Crystal  Space group  Method  Remark  Static dielectric constant ε_0  lab value
BaGd2Si3O10  P21/m  r2SCAN and HSE06  -  10.6  -
orthorhombic Mg2PdO4  Imma, no. 74  DFT (r2SCAN)  -  9.0  -
trigonal BaSnV2O8  P-3, no. 147  DFT (r2SCAN)  -  10.9  -
monoclinic RbBe2F5  C2, no. 5  DFT (r2SCAN)  -  4.5  -
cubic rubidium cobalt trifluoride (RbCoF3)  Pm-3m, no. 221  r2SCAN+U and HSE06  -  6.2  static permittivity 6.14 (capacitance at 100 kHz)
monoclinic Nb2O2F3  C2/c, no. 15  r2SCAN and HSE06  -  13.9  -
KYP4O12  P21  DFT (r2SCAN)  -  6.8  -
TiSi2O6  C2/c  DFT (r2SCAN)  -  8.8  -
monoclinic YScW2N6  C2/c, no. 15  DFT (r2SCAN)  -  15.6  -
pyrochlore dysprosium ruthenate  -  PBEsol+U  -  20.0  -
tetragonal KMoO(PO4)Cl  P4/nmm, no. 129  r2SCAN+U and HSE06  has imaginary modes  8.9  -
ErPdSb  F-43m  DFT (r2SCAN)  -  18.2  -
monoclinic WO2(SeO3)  Cc, no. 9  DFT (r2SCAN)  -  29.8  -
trigonal Mg5Te4S  P3m1, no. 156  r2SCAN and r2SCAN+rVV10  -  7.4  -
monoclinic MgCd2O3  Cc, no. 9  DFT (r2SCAN)  -  8.7  -
rhombohedral Bi2NiAlO6  R3, no. 146  r2SCAN+U and HSE06  -  30.7  -